Compound & Symmetry & System & Theory & Remark & Result & measured \\
\hline
Ga$_8$N$_5$P$_3$ & P3m1 & - & MS2 & doubtful: it includes the strain energy of another functional's geometry & enthalpy of formation -0.20 eV atom⁻¹ & - \\
LaBr2 & - & sheet & r2SCAN+D3(BJ) & - & electron work function 4.04 eV & - \\
BiMn2SbO6 & R3 & spins alternating (0001) planes & PBE & - & largest local magnetic moment (spin contribution) 3.988 μ_B & - \\
AlGa$_3$In$_2$Sb$_6$ & Pmm2 & under biaxial strain of -1.2% in the (100) plane & PET-MAD-S 1.6 (machine-learned potential) & - & total energy per atom referenced to zero strain 2.669 meV per atom; average in-plane normal stress (+ tensile, − compressive) -1.169 GPa & - \\
Co$_3$Fe & Pm-3m & - & PBEsol & without LO-TO splitting & highest phonon wavenumber at q = 0 (without LO–TO splitting) 308 cm-1 & - \\
Co$_2$Mn$_3$Ni$_7$ & P2/m & under biaxial strain of +0.8% in the (001) plane & MEAM (force field) & - & total energy per atom referenced to zero strain 1.361 meV per atom; average in-plane normal stress (+ tensile, − compressive) 2.401 GPa & - \\
rocksalt SnTe & Fm-3m & - & PBEsol & - & a-axis lattice constant 6.282 angstrom; volumetric mass density 6.599 g/cc; mean NN distance 3.141 angstrom; minimum first-shell coordination distance d$_{min}$ of Sn 3.141 angstrom; d$_{max}$ from Sn to its first coordination shell 3.141 angstrom & a = 6.31 Å (single crystal, single-crystal X-ray diffraction), density 6.445 g/cm³ (cubic, 298 K) \\
CaF$_2$ & Fm-3m & under biaxial strain of -1% in the (001) plane & PW91 & - & harmonic average of the effective mass of holes over crystal directions 2.105 m_0 & - \\
Al6PN5 & P31m & - & PET-OMAD-S (machine-learned potential) & - & enthalpy of formation -1.22 eV atom⁻¹ & - \\
Sn7Ge3C2 & P3m1 & - & PBE & - & volumetric mass density 5.169 g/cc; mean NN distance 2.454 angstrom; a-axis lattice constant 4.334 angstrom; unit cell dimension c 21.19 angstrom; mean distance between the C site and its first-shell neighbors 2.102 angstrom & - \\
perovskite-type NbO$_3$Rb & Amm2 & - & PBEsol & doubtful & mean NN distance 2.081 angstrom; minimum first-shell coordination distance d$_{min}$ of O 1.868 angstrom & - \\
Ni2SeTe & P-4m2 & - & r²SCAN & - & mean density of states in a window of roughly ±0.4 eV centred on E$_F$ 0.912 states/eV per atom & - \\
LiGdF4 & Cmcm & - & PBE+U & - & largest local magnetic moment (spin contribution) 6.840 μ_B & - \\
Mn2SeTe & C222 & - & LDA & - & calculated bandgap energy 1.02 eV & Mn2SeTe (alloy, P63mc): band gap 2.7 eV (film, UV-visible optical transmission) \\
Al$_2$O$_6$ScY & R32 & - & HSEsol & - & calculated minimum direct energy gap 5.838 eV & - \\
AlN$_2$Sc & P4/mmm & - & PBE & doubtful & softest optical mode frequency at q = 0 (negative if unstable) 152.3 cm-1; relative permittivity ε$_r$ (electronic contribution, averaged over directions) 9.135; mean long-wavelength refractive index 3.022 & - \\